DFT results

Task: estimate the LDA result for a free-standing 2D crystal of Bi2Se2Te.
Answer: lattice constant a 4.169 Å, mean distance to the nearest neighbour 2.910 Å and height between the outermost atoms 7.216 Å

Q: What does PET-MAD-S 1.6 (machine-learned potential) give for Sn2Ge3Si3 (Cm)?
A: The lowest optical phonon at the zone centre (negative if imaginary) is 55.36 cm⁻¹.

Q: What does PET-OMat-S (machine-learned potential) give for WCoAl10 (R-3)?
A: The formation energy is -0.12 eV per atom.

Q: What does WC give for LaLuY2O6 (Pm) (-2% uniaxial strain along [010])?
A: The mean electron effective mass is 0.94 electron masses.

Q: What does revTPSS give for Ca2SnSb (Amm2) (+2.4% biaxial strain in the (010) plane)?
A: The density of states within about 0.2 eV of the Fermi level is 0.596 states/eV per atom and the mean Fermi velocity is 4.945 10⁵ m/s.

Task: estimate the PBEsol result for BaSr2Ti3O9 (P-3m1) ((0001)-plane biaxial strain: +2.25%, cell clamped out of plane).
Answer: mean distance to the nearest neighbour 2.147 Å, shortest distance from O to its first shell of neighbours 1.987 Å and longest distance from O to its first shell of neighbours 1.995 Å

Q: What does PET-OMat-S (machine-learned potential) give for Cd3Ga2Ge3C2 (P-6m2) (P = 3 GPa)?
A: The volume is 18.8 Å³ per atom.

Q: What does r²SCAN give for antifluorite Mg2Ge (Fm-3m)?
A: The bulk modulus is 57 GPa.
When it is measured, the bulk modulus is 54.6 GPa (single crystal, from measured single-crystal elastic constants).

Task: estimate the RPBE result for LiLaHfZrO6 (I-4).
Answer: volume 13.8 Å³ per atom

Q: What does HSEsol give for PbSrTi2O6 (P4mm)?
A: The calculated smallest direct gap is 3.706 eV.

Task: estimate the WC result for a free-standing 2D crystal of ordered W0.5Mo0.5S1.5Se0.5 (remark: doubtful).
Answer: electron affinity 4.10 eV

Task: estimate the SevenNet-0 (machine-learned potential) result for NbMoRh6 (P-6m2).
Answer: formation energy -0.40 eV per atom